Cd₄PTe₂Br (space group No. 25); GGA-PBE; shear modulus (Hill average) 9.31 GPa; Young's modulus (Hill average) 24.97 GPa
BaSrRu₂O₆ (space group No. 225), -1.5% biaxial strain in the (111) plane; GGA-PBEsol; volume 12.1 Å³/atom
MnCoC₂O₆ (space group No. 148); GGA-PBEsol; bulk modulus 115 GPa
rock-salt CaO (space group Fm-3m); revPBE+D3(BJ); volume 13.6 Å³/atom [observed: volume 13.97 Å³/atom (293 K, diffraction)]
KMnH3 (space group Pm-3m); GGA-PBEsol (remark: without LO-TO splitting); highest zone-center phonon 1078 cm-1
Be₃ZnO₄ (space group No. 38), +2.25% uniaxial strain along [010], other dimensions held; GGA-PBE (remark: without LO-TO splitting); highest zone-center phonon 864 cm-1
ScCuSi (space group No. 189); GGA-PBEsol; density of states within about 0.2 eV of the Fermi level 0.199 states/eV per atom
PbGeO₃ (space group No. 221); MACE-MPA-0 (machine-learned potential); longitudinal speed of sound in a polycrystal 5.636 km/s; transverse speed of sound in a polycrystal 3.102 km/s; elastic Debye temperature 449.9 K
Hf₂ZrTi₂N₅ (space group No. 8), +1.2% biaxial strain in the (010) plane; GGA-PBE; lattice constant a 10.06 Å; lattice constant b 4.431 Å; lattice constant c 7.123 Å; density 9.065 g/cm³; mean distance to the nearest neighbour 2.209 Å; shortest distance from N to its first shell of neighbours 2.186 Å
Cd₂MnGeO₅ (space group No. 129); PBE+U; formation energy -1.79 eV/atom
SnGeSi₂O₈ (space group No. 10); MACE-MPA-0+D3(BJ) (machine-learned potential); volume 9.4 Å³/atom
LuScO₃ (space group No. 156); GGA-PBEsol; static dielectric constant 22.8
Ga₃AlP₂As₂ (space group No. 6), +1.6% biaxial strain in the (001) plane, other dimensions held; HSE06@PBE; theoretical smallest direct gap 1.654 eV
AlBP₂ (space group No. 164); LDA; density of states within about 0.2 eV of the Fermi level 0.316 states/eV per atom
Ga₃B₃N₅As (space group No. 156); rev-vdW-DF2; formation energy -0.47 eV/atom
zincblende ZnTe, +0.75% biaxial strain in the (001) plane; GGA-PBE (remark: without LO-TO splitting); highest zone-center phonon 168 cm-1 [observed: unstrained ZnTe (zinc blende, F-43m): highest zone-centre phonon 177 cm⁻¹ (single crystal, 300 K, off-resonance Raman)]